Calculated properties

tungsten nickel boride (W2NiB2) [Immm] by DFT-r2SCAN => atomic volume 10 Å³ per atom
monoclinic ScOF [P21/c] by r2SCAN0 => calculated minimum direct band gap 7.72 eV, density ρ 3.92 g/cm3
samarium palladium germanide (SmPd2Ge) [Pnma], (100)-oriented surface by DFT-r2SCAN => vacuum work function 2.9 eV
AlSiO3 [P-31m] by DFT-HSE06 => calculated bandgap energy 6.8 eV
ruthenium tantalum oxide (RuTaO4) [I4_1md] by DFT-r2SCAN (remark: the magnetic order is undecided) => maximum local magnetic moment 0.59 Bohr magnetons, magnetisation μ0M 0.17 T, magnitude of the spin polarisation P at the Fermi energy 100 %, energy of the lowest non-ferromagnetic order relative to the ferromagnetic state 1 meV per magnetic atom
lanthanum telluride (La4Te7) [P-4b2], temperature: 300 by Boltzmann equation in r2SCAN+rVV10 (remark: without scattering by electrons; metallic, and in good metals electrons carry most of the heat; the lattice part leaves out scattering by electrons, so may be too high) => direction-averaged lattice thermal conductivity κL at room temperature from dispersion-corrected r2SCAN 2.11 W/(m·K), lowest principal lattice thermal conductivity at room temperature from the phonon Boltzmann equation with r2SCAN force constants 2.03 W/(m·K), lattice thermal conductivity anisotropy ratio κ_max/κ_min at room temperature (BTE, r2SCAN) 1.06
calcite-type ScBO3 by r2SCAN0 => static k value 11
ordered MgTe0.25S0.75(11-20) surface [R3m] by r2SCAN+rVV10 => ionisation energy 5.6 eV
hafnium zirconium carbide (Hf4ZrC4) [C2/m] by linear response in r2SCAN => λep (r2SCAN) 0.26
benitoite-type BaSnSi3O9 by r2SCANh => atomic volume 14 Å³ per atom; vs lab value: volume = 13.77 Å³/atom (diffraction)
AlB2-type TiB2 [P6/mmm] by isotropic Eliashberg theory in r2SCAN => isotropic Eliashberg Tc (r2SCAN, SOC-corrected where applicable) 0.0 K
LaRu2Al10 [Cmcm] by DFT-r2SCAN => net magnetization 0.0 μB/atom
Ni3Rh5 intermetallic [Cmmm] by DFT-r2SCAN => B0 236 GPa
shandite (Ni3Pb2S2) by DFT-r2SCAN => E_form -0.4 eV/atom
ThFe2SiC [Cmcm] by DFT-r2SCAN => net magnetization 0.0 μB/atom
Ag2Ta4O11 [R-3c] by DD-r2SCANH with spin-orbit coupling => DD-r2SCANH minimum direct gap minus fundamental gap 0.05 eV
AgPb4 intermetallic [Ccce] by DFT-r2SCAN => net magnetization 0.0 μB/atom
Fe5Co4Ge [C2/m], (401) surface by DFT-r2SCAN => γ_surf 2.5 J/m²
zinc platinum fluoride (ZnPtF6) [R-3], temperature: 300 by DFT-r2SCAN => lattice thermal conductivity κL in the c direction at room temperature from the phonon BTE with the r2SCAN functional 8.61 W/(m·K)
Ho2MgSn2 intermetallic [P4/mbm] by r2SCAN+rVV10, for the best-conducting or the mean polarisation (remark: above a zero of ε1 at 0.68 eV that is too damped to count) => ħω_p of the lowest plasmon (most conductive polarisation or polarisation average) 13.71 eV
NiRuF6 [R-3] by r2SCAN+U+rVV10 => density ρ 4.87 g/cm3, decomposition energy (negative if stable) -33 meV/atom
Ni6SbTe2 [I-4m2] by Meep, on r2SCAN+rVV10 => wire-grid polarisation extinction ratio for 365 nm light 17.5 dB, transmission of the wire grid at 365 nm 64 %
ScPt2In2 intermetallic [P-3m1], (0001)-oriented surface by r2SCAN+rVV10 => γ_surf 1.2 J/m²
Ti4SiC2 [P63/mmc] by DFT-r2SCAN => atomic volume 13 Å³ per atom